compound & space group & case & measured & theory & remark & result \\
\hline
HfSnS$_3$Te & P3m1 & - & - & HSE06 hybrid DFT & - & D(E) averaged from about 0.2 eV below to about 0.2 eV above E$_F$ 0.157 states/eV per atom \\
MoPt2-type VPt$_2$ & - & -1% equibiaxial strain in (001) & - & MEAM (force field) & - & elastic strain energy 3.361 meV/atom; average in-plane normal stress (+ tensile, − compressive) -3.709 GPa \\
WRh$_5$ intermetallic & P-62m & - & - & r2SCAN meta-GGA & - & D(E) averaged from about 0.2 eV below to about 0.2 eV above E$_F$ 1.046 states/eV per atom; directionally averaged bare plasma frequency 5.202 eV; unscreened plasma energy in the basal plane 4.689 eV; intraband plasma frequency ω$_p$ (E ∥ c) 6.100 eV; orientationally averaged ρλ figure of merit 7.822 10⁻¹⁶ Ω m²; basal-plane ρλ 10.34 10⁻¹⁶ Ω m² \\
Rb$_2$H$_2$Se & C2/c & - & - & r2SCAN meta-GGA & - & frequency of the lowest Γ-point optical mode (negative values denote imaginary frequencies) 20.13 1/cm; mean high-frequency relative permittivity 3.201; mean long-wavelength refractive index 1.789 \\
Sb$_2$SO$_6$ & C2/c & -1.5% equibiaxial strain in (010) & - & PBE0-1/3 & - & theoretical E$_g$ (direct) 5.849 eV \\
MgZn$_5$S$_4$Se$_2$ & P3m1 & - & - & optPBE-vdW & - & conduction-band effective mass 0.16 m0 \\
GaAl$_2$N$_3$ (gallium aluminum nitride) & Immm & -0.75% equibiaxial strain in (010) & GaAl2N3 (alloy, P63mc): band gap 4.87 eV (film, optical transmittance and reflectance) & HSE06 hybrid DFT & - & theoretical band gap 4.15 eV \\
Sc$_4$Au$_4$SnGe$_3$ (scandium gold tin germanide) & P-43m & - & - & PET-OMat-S (machine-learned potential) & - & shear modulus (VRH average) 36.02 GPa; Hill-averaged Young's modulus 95.44 GPa; highest Γ-point phonon frequency of the simulation cell 237.5 1/cm; energy of mixing ΔE$_{mix}$ (reference states: ScAuSn and ScAuGe, both in space group F-43m) 9.379 meV/atom; polycrystalline Poisson's ratio ν (Hill average) 0.325; polycrystalline longitudinal sound velocity 4.046 km/s \\
Au$_2$ZnGeTe$_4$ & I-4 & - & - & GGA-PBEsol & - & frequency of the lowest Γ-point optical mode (negative values denote imaginary frequencies) 23.83 1/cm \\
CePtIn$_3$ intermetallic & I4mm & - & - & PBEsol+SOC & - & theoretical band gap 0.00 eV \\
Sn6Si3Ge & R3m & at 1.5 GPa & - & HSE06 hybrid DFT & - & mean atomic volume 28.2 Å³ per atom \\
RbAlSiO$_4$ & I-4 & in the KAlSiO$_4$ lattice & unstrained RbAlSiO4 (isometric): refractive index 1.531 (at 589 nm) & HSE06+BSE & - & lowest direct exciton binding energy 0.958 eV; index of refraction at 589 nm (excitons included) 1.616 \\
brookite (TiO$_2$) & - & uniaxially strained by -1.6% along [001] & unstrained TiO2 (brookite, Pbca): band gap 3.0 eV & GFN1-xTB (tight binding) & - & theoretical E$_g$ (direct) 2.107 eV \\
TaNb$_3$Au$_2$ intermetallic & Amm2 & - & - & DFT-LDA & doubtful: it includes the strain energy of another functional's geometry & formation energy from the elements -0.14 eV per atom \\
Sb$_2$OSe$_2$ & C2/m & - & - & HSE06+D3(BJ) & - & mean atomic volume 22.1 Å³ per atom \\
LaAuGa$_2$ intermetallic & R-3m & - & - & r2SCAN meta-GGA & - & D(E) averaged from about 0.2 eV below to about 0.2 eV above E$_F$ 0.427 states/eV per atom; Fermi-surface average of v$_F$ 6.146 10⁵ m/s \\
Sc$_2$InC (scandium indium carbide) & R3m & - & - & mBEEF & doubtful: it includes the strain energy of another functional's geometry & formation energy from the elements -0.63 eV per atom \\
TiTaNbIr intermetallic & F-43m & (001) in-plane biaxial strain of -1.5%, no out-of-plane cell relaxation & - & MS1 & - & D(E) averaged from about 0.2 eV below to about 0.2 eV above E$_F$ 0.707 states/eV per atom; Fermi-surface average of v$_F$ 3.824 10⁵ m/s; elastic strain energy 12.70 meV/atom; average in-plane normal stress (+ tensile, − compressive) -8.312 GPa \\
In$_3$B$_2$P$_2$As$_3$ & R3m & - & - & MACE-MPA-0 (machine-learned potential) & - & bulk modulus B 68 GPa \\
HfNi$_2$P$_2$ (hafnium nickel phosphide) & I4/mmm & - & - & MACE-MPA-0 (machine-learned potential) & - & elastic constant C$_{44}$ 57.44 GPa; polycrystalline Poisson's ratio ν (Hill average) 0.359; polycrystalline longitudinal sound velocity 5.378 km/s; S-wave velocity of the polycrystalline material 2.523 km/s; Debye temperature Θ$_D$ from the average sound velocity 360.1 K \\
WNb$_2$CN$_2$ & Amm2 & - & - & r2SCAN meta-GGA & - & ρ$_{calc}$ 10.56 g/cc; ⟨d$_{NN}$⟩ 2.202 Å; unit-cell parameter a 2.859 Å; b-axis lattice constant 8.836 Å; c-axis length 5.102 Å; mean bond length between the W site and its 6 nearest neighbours 2.188 Å \\
VSnS$_2$Se$_2$ & P-3m1 & +1% equibiaxial strain in (0001) & - & r²SCAN+D3(BJ) & - & magnetization M 0.17 Bohr magnetons per atom \\
CGe$_{12}$Si$_3$ & P3m1 & - & - & PET-OMAD-S (machine-learned potential) & without LO-TO splitting & highest optical phonon frequency at Γ 613 1/cm \\
Ba$_2$PtCuSb$_2$ (barium platinum copper antimonide) & P-6m2 & - & - & GGA-PBEsol & - & elastic constant C$_{33}$ 73.47 GPa; elastic constant C$_{44}$ 27.07 GPa; directionally averaged bare plasma frequency 3.136 eV; unscreened plasma energy in the basal plane 3.830 eV; intraband plasma frequency ω$_p$ (E ∥ c) 0.410 eV; orientationally averaged ρλ figure of merit 31.66 10⁻¹⁶ Ω m² \\
ZrHf$_2$Ru$_3$ intermetallic & P4/mmm & - & - & r²SCAN+SOC & - & D(E) averaged from about 0.2 eV below to about 0.2 eV above E$_F$ 0.202 states/eV per atom \\
Mo$_2$SnN (molybdenum tin nitride) & P6$_3$/mmc & - & - & HSE06 hybrid DFT & - & theoretical band gap 0.00 eV \\
BaGeAs & P-6m2 & - & - & HSE06 hybrid DFT & - & theoretical band gap 0.00 eV \\
Ni2GeO4 & Fd-3m & at 8 GPa & - & rigid-ion Morse (force field) & without LO-TO splitting & highest optical phonon frequency at Γ 936 1/cm \\
Hf$_3$PdAg$_2$ intermetallic & P4/mmm & - & - & r²SCAN+SOC & - & D(E) averaged from about 0.2 eV below to about 0.2 eV above E$_F$ 1.072 states/eV per atom \\
Hg2Zn2Se3Te & R3m & - & - & GGA-PBEsol & - & elastic constant C$_{44}$ 16.43 GPa; polycrystalline Poisson's ratio ν (Hill average) 0.344; polycrystalline longitudinal sound velocity 3.362 km/s; S-wave velocity of the polycrystalline material 1.639 km/s; Debye temperature Θ$_D$ from the average sound velocity 182.8 K \\
Cu$_2$ZnSnS$_4$ (copper zinc tin sulfide) & P-42c & - & Cu2ZnSnS4 (I-4): highest zone-centre phonon 352 cm⁻¹ (single crystal, polarised Raman scattering) & GGA-PBEsol & without LO-TO splitting & highest optical phonon frequency at Γ 347 1/cm \\
MnIrCoSi & F-43m & at 12 GPa & - & HISS & - & theoretical band gap 0.00 eV \\